DFT results

zinc blende cuprous bromide
functional: r²SCAN, Reuss's bound at 300 K
bulk modulus: 47 GPa
measured: bulk modulus 36.6 GPa (powder, high-pressure neutron diffraction)

bismuthinite (Bi2S3) (space group Pnma)
functional: HSEsol
bulk modulus: 34 GPa
measured: bulk modulus 36.6 GPa (pressure-volume equation of state)

orthorhombic Y-123
functional: BLYP
bulk modulus: 91 GPa
measured: bulk modulus 125 GPa (adiabatic; optimal oxygen content, O7-δ)

aluminate sodalite Ca4Al6WO16 (space group I-43m, cubic)
functional: BLYP
bulk modulus: 80 GPa
measured: Ca4Al6WO16 (sodalite type): bulk modulus 59 GPa

cubic nickel(II) oxide
functional: r²SCAN
bulk modulus: 219 GPa
measured: bulk modulus 199 GPa (bunsenite, 298 K, isothermal)

rutile nickel(II) fluoride
functional: r²SCAN0
bulk modulus: 131 GPa
measured: bulk modulus 119 GPa

zinc blende gallium(III) phosphide
functional: PBE+D3
bulk modulus: 84 GPa
measured: bulk modulus 88.7 GPa (zincblende)

chalcopyrite AgGaS2 (space group I-42d)
functional: BLYP
bulk modulus: 51 GPa
measured: bulk modulus 60 GPa (chalcopyrite)

chalcopyrite AGSe (space group I-42d, tetragonal)
functional: GGA-PBE
bulk modulus: 50 GPa
measured: bulk modulus 59.8 GPa (chalcopyrite)

rock salt lithium chloride
functional: rev-vdW-DF2
bulk modulus: 34 GPa
measured: bulk modulus 29.8 GPa (rocksalt, 293 K)

MnWO4 (space group P2/c)
functional: SCAN
bulk modulus: 143 GPa
measured: bulk modulus 131 GPa (single crystal, high-pressure single-crystal diffraction of Macavei and Schulz)

BaV2O6·H2O (space group P212121, orthorhombic)
functional: HSE06+D3, Reuss's bound, as under hydrostatic pressure
bulk modulus: 34 GPa

CuAl2-type Zr2Ni
functional: PET-OMAD, Reuss's bound at 300 K, on a structure that the potential relaxed and DFT didn't
bulk modulus: 112 GPa
measured: bulk modulus 119 GPa (CuAl2 type (C16), extrapolated to 0 K)

FeGe(OH)6 (space group P1, triclinic)
functional: r²SCAN
bulk modulus: 84 GPa
measured: FeGe(OH)6 (tetragonal stottite, P42/n): bulk modulus 78.4 GPa (single crystal, 300 K, high-pressure single-crystal X-ray diffraction)

antifluorite lithia
functional: GGA-PBEsol
bulk modulus: 83 GPa
measured: bulk modulus 82 GPa (300 K, from elastic constants by inelastic neutron scattering)

α-titanium
functional: PET-OMAD, Reuss's bound at 300 K, on a structure that the potential relaxed and DFT didn't
bulk modulus: 99 GPa
measured: bulk modulus 104 GPa (293 K)

zircon-type LuPO4 (space group I41/amd)
functional: r²SCAN
bulk modulus: 162 GPa
measured: bulk modulus 169.3 GPa (Hill average of elastic constants measured by Brillouin scattering)

LiN3 (lithium azide) (space group C2/m, monoclinic)
functional: HSE06+D3, Reuss's bound, as under hydrostatic pressure
bulk modulus: 34 GPa
measured: bulk modulus 19.1 GPa (equation of state)

magnesite (magnesium carbonate)
functional: optB86b-vdW, Reuss's bound, as under hydrostatic pressure
bulk modulus: 107 GPa
measured: bulk modulus 111 GPa (calcite-type rhombohedral, single crystal, single-crystal XRD under pressure)

wurtzite ZnS (space group P63mc)
functional: HSE06+D3
bulk modulus: 82 GPa
measured: bulk modulus 80 GPa (energy-dispersive x-ray diffraction in a diamond anvil cell)

matlockite-type BaClF (space group P4/nmm), on the r2SCAN structure
functional: AFQMC, under hydrostatic pressure
remark: in a supercell of 6 atoms, carried to the infinite crystal by the RPA
bulk modulus: 52 GPa
measured: bulk modulus 44 GPa (single crystal, 298 K, ultrasonic pulse echo and Brillouin scattering)

monoclinic sodium nickelate
functional: PBE0
bulk modulus: 128 GPa
measured: bulk modulus 119.6 GPa (monoclinic Jahn-Teller distorted layered, 290 K, high-pressure neutron powder diffraction)

eta-carbide-type Ti4Ni2O
functional: HSEsol
bulk modulus: 199 GPa

Ba (space group Im-3m)
functional: PBE+D3
bulk modulus: 9 GPa
measured: bulk modulus 10.3 GPa (bcc, 298 K, annealed)